Calculated properties

1. γ-GaSe: HSE calculated least direct gap 1.85 eV [lab value: band gap 2.0 eV]